## CsKLiP (R3m)
r²SCAN+rVV10 results
remark: doubtful: it relaxed to a cell whose proportions differ from the given one's by over 8%
hole effective mass mh* harmonically averaged over directions: 0.439 mₑ

## Ca2AuPd (P4/mmm)
HSE06 results
θD from elastic constants: 222.1 K

## wurtzite-derived BeSiN2, +1.6% biaxial strain in the (001) plane
PET-OMat-S (machine-learned potential) results
average volume per atom: 8.7 A^3/atom
experiment: unstrained BeSiN2 (Pna21): volume 8.36 Å³/atom (diffraction)

## ordered In0.2Al0.8P (#160)
HSE06 results
remark: without LO-TO splitting
ω_max(Γ): 481 1/cm

## CdHg5S2Se4 (P1), +0.5% biaxial strain in the (001) plane
PET-MAD-S 1.6 (machine-learned potential) results
elastic strain energy: 0.406 meV atom⁻¹
⟨σ∥⟩ (tension positive): 0.397 GPa

## ordered Ba0.5Ca0.5F2 (#36)
r2SCAN results
D_calc: 3.984 g cm⁻³
average nearest-neighbor distance ⟨dNN⟩: 2.287 Å
a-axis lattice constant: 4.384 Å
b: 16.14 Å
unit cell dimension c: 5.971 Å
Ca-site bond length averaged over the 6 nearest neighbours: 2.238 Å

## NaAlSeS (#5)
PBEsol results
electron effective mass: 0.23 mₑ

## Sr2Mg2Ag4Al3In (Cm)
SOGGA results
average volume per atom: 22.3 A^3/atom

## Ca2CuO3 (#71), +0.5% uniaxial strain along [001]
LDA results
density of states within about 0.2 eV of the Fermi energy: 0.120 states/eV per atom

## rhombohedral LaGaO3, +2.4% uniaxial strain along [1-100]
B1WC results
theoretical Eg^dir: 5.149 eV
experiment: unstrained LaGaO3 (orthorhombic perovskite, Pnma): band gap 4.4 eV

## ordered In0.2Ga0.8P (#119), on the lattice of InGa4As5
HSE06 results
theoretical bandgap energy: 1.47 eV

## Zn3S2Se (#156), +1.5% biaxial strain in the (0001) plane
PBE0@PBE results
theoretical bandgap energy: 3.39 eV

## SrPtAuZn (#160)
HSE06 results
lowest zone-centre optic mode frequency (negative when imaginary): 80.05 1/cm

## Ag3AuInSn (P3m1)
LDA results
density of states within about 0.2 eV of the Fermi energy: 0.356 states/eV per atom

## B2 NiMn
MACE-MPA-0 (machine-learned potential) results
average volume per atom: 12.6 A^3/atom
experiment: volume 13.23 Å³/atom (diffraction)

## TaRu5Si4 (#123), -1.5% biaxial strain in the (110) plane
SevenNet-0 (machine-learned potential) results
remark: without LO-TO splitting
ω_max(Γ): 362 1/cm